{"formula": "YNi2B2", "sg": "Fddd", "case": "-2% uniaxial strain along [001]", "xc": "PET-MAD-S 1.6 (machine-learned potential)", "remark": "doubtful: it relaxed to a cell whose proportions differ from the given one's by over 8%", "mean atomic volume [Å3/atom]": 12.3}
{"formula": "Li3NbO4", "sg": "I-43m", "measured": "volume 9.30 Å³/atom (295 K, diffraction)", "xc": "r2SCAN+rVV10", "mean atomic volume [Å3/atom]": 9.1}
{"formula": "SrO", "sg": "Pm-3m", "case": "at 20 GPa", "measured": "SrO (Fm-3m) at ambient pressure: volume 17.19 Å³/atom (298 K, diffraction)", "xc": "r2SCANh", "mean atomic volume [Å3/atom]": 13.0}
{"formula": "Mn3Si (trimanganese silicide)", "sg": "Pm-3n, cubic", "case": "at 4 GPa", "measured": "Mn3Si (Fm-3m) at ambient pressure: volume 11.71 Å³/atom (diffraction)", "xc": "HISS", "remark": "doubtful", "mean atomic volume [Å3/atom]": 15.1}
{"formula": "Y6FeAs2 (yttrium iron arsenide)", "sg": "P-62m, hexagonal", "xc": "PBEsol", "mean atomic volume [Å3/atom]": 23.5}
{"formula": "Al2Ti2O7 (aluminum titanium oxide)", "sg": "Fd-3m, cubic", "xc": "rigid-ion Morse (force field)", "mean atomic volume [Å3/atom]": 10.0}
{"formula": "Cd3Mg2Se5 (cadmium magnesium selenide)", "sg": "Imm2, orthorhombic", "xc": "PBEsol", "mean atomic volume [Å3/atom]": 27.4}
{"formula": "K5H4F", "sg": "R-3m, rhombohedral", "xc": "r2SCAN", "mean atomic volume [Å3/atom]": 21.6}
{"formula": "RbNaGeF6", "sg": "P312", "xc": "PBEsol+D3(BJ)", "mean atomic volume [Å3/atom]": 16.9}
{"formula": "Ru-Cu-Ag compound RuCu4Ag4", "sg": "I4/mmm, tetragonal", "xc": "r2SCAN", "mean atomic volume [Å3/atom]": 14.5}
{"formula": "Pd-Ag-Pb compound Pd3Ag2Pb", "sg": "Cmmm, orthorhombic", "xc": "OFR2", "mean atomic volume [Å3/atom]": 16.7}
{"formula": "TiAl2", "sg": "I41/amd", "case": "-1.5% biaxial strain in the (001) plane", "measured": "unstrained TiAl2 (Cmmm): volume 16.09 Å³/atom (diffraction)", "xc": "PBEsol", "mean atomic volume [Å3/atom]": 15.2}